Computed values

ordered Cd0.25Zn0.75O in Amm2, No. 38, biaxially strained by +1% in the (001) plane / DFT-PBE / longest center-to-vertex distance in the Zn coordination polyhedron: 2.066 Å / lattice strain perpendicular to the (001) planes: -1.554 %
tetragonal barium metatitanate in P4mm, No. 99, P = 2.5 GPa / PET-OMat-S (machine-learned potential) (remark: without LO-TO splitting) / ω_max(Γ): 545 cm⁻¹ [measured: BaTiO3 (P4mm) at ambient pressure: highest zone-centre phonon = 515 cm⁻¹ (single crystal, Raman)]
Ga4SeS3, sheet, -1.6% uniaxial strain in its plane, at right angles to a shortest lattice vector / HSE06@PBE (remark: doubtful) / electron affinity (EA): 3.43 eV
SnNbTe4 in P3m1, No. 156, biaxially strained by +0.75% in the (0001) plane / rVV10 / lattice parameter a: 3.989 Å / length of lattice vector c: 13.70 Å / ρ_calc: 6.353 g/cm^3 / mean nearest-neighbor separation: 2.932 Å / shortest Te–X distance (X in the first shell): 2.885 Å / longest center-to-vertex distance in the Te coordination polyhedron: 2.982 Å
GaZnPS in R3m, No. 160, biaxially strained by -1% in the (0001) plane / HSE06@PBE / calculated E_g: 2.62 eV
cubic Laves phase Al2Lu / DFT (LDA) / volume per atom: 18.2 Å³/atom
NbTa2N3 in Pmc21, No. 26 / DFT-PBE / volume per atom: 11.6 Å³/atom
2H-zinc monosulfide, biaxially strained by -1.5% in the (0001) plane / PET-OMat-S (machine-learned potential) / strain energy: 4.262 meV atom⁻¹ / avg. in-plane stress (+ = tension): -2.228 GPa
NbReS2Te2, 2D sheet, biaxial strain ε_∥ = +3.6% / DFT-r2SCAN / calculated smallest direct gap: 1.194 eV
GaTaC2 in P63mc / RPBE / E_form: 0.19 eV atom⁻¹
InYN2 in P-3m1, No. 164 / DFT-PBEsol / lattice parameter a: 3.381 Å / length of lattice vector c: 16.29 Å / ρ_calc: 7.162 g/cm^3 / mean nearest-neighbor separation: 2.372 Å / shortest In–X distance (X in the first shell): 2.358 Å / longest center-to-vertex distance in the In coordination polyhedron: 2.360 Å
AuSbS2 in R-3m, No. 166 / PET-OMat-S (machine-learned potential) / lowest q = 0 optical phonon frequency ν_opt (minus sign if imaginary): 54.77 cm⁻¹
Mn4Ir2O9 in P-3c1, No. 165 / PBE+U / lattice parameter a: 5.264 Å / length of lattice vector c: 14.26 Å
SnSi5C6 in P3m1, No. 156 / SevenNet-0 (machine-learned potential) / elastic stiffness constant C44: 93.94 GPa / Hill-averaged Poisson ratio: 0.266 / H_V (empirical estimate): 15.53 GPa / aggregate compressional wave velocity V_P: 8.992 km/s / transverse sound velocity v_t of the polycrystalline aggregate: 5.076 km/s / θ_D from the mean sound velocity: 745.1 K
PbSiGe2 in P3m1, No. 156 / DFT-PBE / DOS near E_F (about ±0.4 eV): 0.167 states/eV per atom
Sn6SSe3Te2 in C2/m, No. 12, biaxially strained by +1.2% in the (001) plane / DFT-r2SCAN / strain energy: 2.032 meV atom⁻¹ / avg. in-plane stress (+ = tension): 0.972 GPa
GaBP2 in P-4m2 / DFT-PBE / hole effective mass m_h* harmonically averaged over directions: 0.243 mₑ
ordered CuS0.8Se0.2 in R3m, No. 160 / DFT-PBE / ρ_calc: 4.752 g/cm^3 / mean nearest-neighbor separation: 2.264 Å / lattice parameter a: 3.696 Å / length of lattice vector c: 46.51 Å / mean distance between the copper site and the 4 closest atoms: 2.287 Å
LiPSe2 in Cc / DFT-PBE / hole effective mass m_h* harmonically averaged over directions: 0.581 mₑ / Hill-averaged shear modulus G_H: 13.53 GPa / Hill-averaged Young's modulus: 32.92 GPa / highest Γ-point phonon frequency of the simulation cell: 385.7 cm⁻¹ / Hill-averaged Poisson ratio: 0.217 / aggregate compressional wave velocity V_P: 3.181 km/s
HfSi3O8 in Cmmm, No. 65 / DFT-PBEsol / E_form: -2.94 eV atom⁻¹
TiZrHf2Se8 in I-42m, No. 121 / DFT-PBE / volume per atom: 23.9 Å³/atom
In2GeSiO7 in Cm, No. 8 / SevenNet-l3i5 (machine-learned potential) / volume per atom: 12.9 Å³/atom
MnP-type PdSi in Pnma, +2.4% biaxial strain in the (010) plane / DFT-PBEsol / longest center-to-vertex distance in the Pd coordination polyhedron: 2.935 Å / lattice strain perpendicular to the (010) planes: -3.924 %
DyTaO4 in P2/c, -3% uniaxial strain along [010] / CHGNet 0.3.0 (machine-learned potential) (remark: not the ground state) / strain energy: 3.820 meV atom⁻¹ / uniaxial tensile stress (negative in compression): -3.302 GPa